DFT results

r2SCAN predicts that a neutral Se vacancy (V_Se) (site 1 of 3) in a sheet of As2Se3 (30-atom cell) (remark: doubtful) has a VBM depth below vacuum of 5.53 eV.
BLYP predicts that the (11-20) facet of GeS (space group R3m, no. 160) (22.6 Å film) has an electron affinity (EA) of 3.71 eV. Experiment gives GeS (Pnma) an electron affinity of 4.11 eV (photoemission ionisation energy minus band gap).
PBE+D3(BJ) predicts that a Cl substitutional on S (Cl_S) (site 6 of 6) in WMo3S8 (space group Cm, no. 8) (4.17% Cl) (remark: doubtful) has a total spin moment ms of the cell of 0.025 μB and a maximum local spin moment of 0.007 μB.
PBE predicts that the (0 0 1) facet of MnP-type IrSi (6.3 Å film) has a work function φ of 4.95 eV. Experimentally, IrSi (Pnma) has a work function of 5.08 eV (photoemission in UHV).